First-principles data

We ran DFT-r2SCAN on trigonal YTa2C3 in P-3m1 and found that its ΔEf is -0.66 eV/atom.
We ran DFT-r2SCAN on orthorhombic MgAgGa in Pnma and found that its ΔEf is -0.14 eV/atom.
We ran DFT-r2SCAN on tetragonal CuHgZnGaTe4 in I-4 and found that its ΔEf is -0.35 eV/atom.
We ran DFT-r2SCAN on hexagonal samarium mononitride in P63mc and found that its ΔEf is -1.67 eV/atom. In the lab, SmN (rock salt, Fm-3m) shows a formation enthalpy of -330 kJ/mol.
When monoclinic Ho3NbO7 in P21/c is calculated with DFT-PBEsol, the ΔEf is -3.41 eV/atom.
We ran DFT-r2SCAN on Na2HoF5 in C222 and found that its ΔEf is -3.70 eV/atom.
We ran DFT-r2SCAN on trigonal TlYS2 in P-3m1 and found that its ΔEf is -1.70 eV/atom.
We ran r2SCAN+D4 on GaGeTe3 in R3m and found that its ΔEf is -0.14 eV/atom.
When hexagonal MnBe2 in P63/mmc is calculated with DFT-r2SCAN, the ΔEf is -0.24 eV/atom.
When Ge3O3N2 in Cmc21 is calculated with DFT-r2SCAN, the ΔEf is -1.03 eV/atom.
When InPb3Bi in Cm is calculated with r2SCAN+rVV10, the ΔEf is 0.03 eV/atom.
When tetragonal CaSn4Te5 in P4/nmm is calculated with r2SCAN+rVV10, the ΔEf is -0.60 eV/atom.
We ran DFT-r2SCAN on rhombohedral Cs3Bi2V3O12 in R3c and found that its ΔEf is -2.22 eV/atom.
When cubic K6NpB48 in Pm-3m is calculated with DFT-r2SCAN, the ΔEf is -0.09 eV/atom.
We ran r2SCAN+rVV10 on Tl3ScSi2Te6 in P-31c and found that its ΔEf is -0.50 eV/atom.
When CdGa2SnP4 in I-42m is calculated with HSE06+D3, the ΔEf is -0.29 eV/atom.
When tetragonal Ta5As4 in I4/m is calculated with DFT-r2SCAN, the ΔEf is -0.60 eV/atom.
When orthorhombic FeTeSe in Pmn21 is calculated with r2SCAN+rVV10, the ΔEf is -0.20 eV/atom.
When orthorhombic K2V3O8 in P21212 is calculated with DFT-HSE06, the ΔEf is -2.47 eV/atom.
We ran DFT-r2SCAN on orthorhombic FeNi2 in Pnma and found that its ΔEf is -0.10 eV/atom.
When rhombohedral SrZnSn2O6 in R3 is calculated with DFT-HSE06, the ΔEf is -1.88 eV/atom.
When orthorhombic Cd2InSbTe2 in Imm2 is calculated with r2SCAN+rVV10, the ΔEf is -0.38 eV/atom.
We ran r2SCAN+U on MnPtO4 in Pnc2 and found that its ΔEf is -1.25 eV/atom.
We ran DFT-r2SCAN on hexagonal YIn2Ga3O9 in P63cm and found that its ΔEf is -2.30 eV/atom.
We ran r2SCAN+rVV10 on orthorhombic GaSbS in Pbam and found that its ΔEf is -0.48 eV/atom.
When orthorhombic Ir2GaGe in Pmn21 is calculated with DFT-PBEsol, the ΔEf is -0.27 eV/atom.
When monoclinic RbCrTiV2O8 in Cm is calculated with r2SCAN+U, the ΔEf is -2.59 eV/atom.
We ran HSE06+D3 on triclinic C10H17 in P-1 and found that its ΔEf is -0.14 eV/atom.
When cubic Ca3YPd4 in Im-3m is calculated with DFT-r2SCAN, the ΔEf is -0.72 eV/atom.
When orthorhombic hafnium titanate in Pbcn is calculated with DFT-r2SCAN, the ΔEf is -3.53 eV/atom. Experiment gives HfTiO4 (orthorhombic alpha-PbO2 type, disordered, Pbcn) a formation enthalpy of -2034 kJ/mol, or -3.513 eV/atom (powder, 298 K, oxide-melt solution calorimetry with tabulated oxide enthalpies).
When V7Fe17Ga4Al4 in P4/mmm is calculated with DFT-r2SCAN, the ΔEf is -0.18 eV/atom.
When tetragonal Cu2Be7SnTe10 in P-421m is calculated with DFT-r2SCAN, the ΔEf is -0.35 eV/atom.